First-principles data

formula  symmetry  case  functional  remark  result  experiment
MoSeTe  Pm  -  MS2  -  density of states N(E) averaged over approximately E_F ± 0.4 eV 0.318 states/eV per atom  -
CoAl7  C2/m  (010) surface, 7.1 Å film  PW91  doubtful  density of states N(E) averaged over approximately E_F ± 0.2 eV 0.584 states/eV per atom  -
GdLi  Pm-3m  -  PBEsol  -  net magnetic moment μ 3.9 Bohr magnetons per atom  -
ScTe2Sb3Se  R3m  -  MACE-MPA-0 (machine-learned potential)  -  V/N 29 Å³/atom  -
BiScSTe2  R3m  neutral Bi vacancy defect (VBi) (site 1 of 2), 30-atom supercell, elemental reference states  LDA  doubtful: it includes the strain energy of another functional's geometry  defect formation enthalpy ΔH_f 1.5 eV  -
BiSb3SeTe5  Cm  Ge substituting for Sb (site 3 of 3), 1 in 9  r2SCAN+D3(BJ)  -  unit-cell parameter a 7.311 Å; b 4.234 Å; lattice parameter c 20.71 Å; average of the 6 shortest interatomic distances from the doping site 2.987 Å; lattice volume change on a per-atom basis -1.492 %  -
LiCuIn4 (100) surface  I422  slab thickness = 13.5 Å  MACE-MPA-0 (machine-learned potential)  -  E_surf 0.5 J/m2  -
aluminum phosphide  Pa-3  neutral P vacancy defect (VP), calculated in a cell of 32 atoms  revPBE  -  total spin magnetic moment of the cell 1 μB; largest atomic spin magnetic moment 0.051 μB  -
Ga5AsSb4  Imm2  -  SevenNet-0 (machine-learned potential)  -  V/N 29 Å³/atom  -
AuGe2 (311) surface  Fm-3m  slab thickness = 3.7 Å  PBEsol  -  E_surf 0.8 J/m2  -
Pd2Te2SeS  P3m1  I substituting for Se (site 2 of 2), 1 in 6  PBE+D3(BJ)  -  unit-cell parameter a 3.885 Å; lattice parameter c 19.40 Å; average of the 3 shortest interatomic distances from the doping site 2.726 Å; lattice volume change on a per-atom basis 1.949 %  -
Pd2AuCu3Sn6  R3  -  PET-MAD-S 1.6 (machine-learned potential)  -  K_0 88 GPa  -
RuNiSi4  Cmmm  +3% biaxial epitaxial strain on (110), i.e. {100} referred to the cubic parent cell  PBE  -  unit-cell parameter a 5.285 Å; b 5.655 Å; lattice parameter c 5.846 Å  -
VPBr  P63mc  -  r2SCAN+rVV10  doubtful  density of states N(E) averaged over approximately E_F ± 0.4 eV 0.481 states/eV per atom; spin polarisation near the Fermi level -16.49 %  -
MoSSe  P-6m2  -  GFN1-xTB (tight binding)  doubtful: it relaxed to a cell whose proportions differ from the given one's by over 8%  computed largest spacing between adjacent energy levels near the Fermi level 0.660 eV; computed ε(lowest unoccupied) − ε(highest occupied) 0.660 eV  MoSSe (P3m1): optical gap = 1.68 eV (film, 1 layer, photoluminescence)
BiSb3Se3Te3  Cm  S substitutional on Se (SSe) (site 2 of 3), 1 out of 9  PBE+D3  doubtful: it includes the strain energy of another functional's geometry  substitutional energy 0.0 eV  -
sodium lanthanum titanate (100) surface  I-42m  slab thickness = 8.2 Å  PBE  -  ionisation energy 6.2 eV  -
CuAl3 (111) surface  Pm-3m  slab thickness = 6.8 Å  PBE  -  average nearest-neighbor distance ⟨d_NN⟩ 2.716 Å; film thickness (nucleus to nucleus) 4.569 Å; minimum nearest-neighbour distance 2.679 Å  -
rhombohedral molybdenum disulfide  -  2D form, 5 ML  PBE+D3(BJ)  -  average nearest-neighbor distance ⟨d_NN⟩ 2.399 Å; thickness between the outermost atoms 27.18 Å; average interlayer spacing 6.013 Å  -
Ge2Si  I4/mmm  2D form, 3 ML  LDA  -  cleaving energy 0.9 J/m2  -
Ba3ZrHf2O9  P4/mmm  neutral Ba vacancy (site 1 of 2), 30-atom cell  B3LYP  -  computed ε(lowest unoccupied) − ε(highest occupied) 0.000 eV; largest atomic spin magnetic moment 0.059 μB  -
Sn2GeSe6  C2/m  sheet, 1 layer  SCAN  doubtful: it includes the strain energy of another functional's geometry  enthalpy of formation -0.2 eV atom⁻¹  -
In4N3Sb  Pmm2  -  PBEsol+D3(BJ)  doubtful: it includes the strain energy of another functional's geometry  enthalpy of formation 0.1 eV atom⁻¹  -
GaAlPSb  -  (11-20) film, about 8 Å thick (on the ordered crystal's own axes)  r2SCAN  -  ionisation energy 5.3 eV  -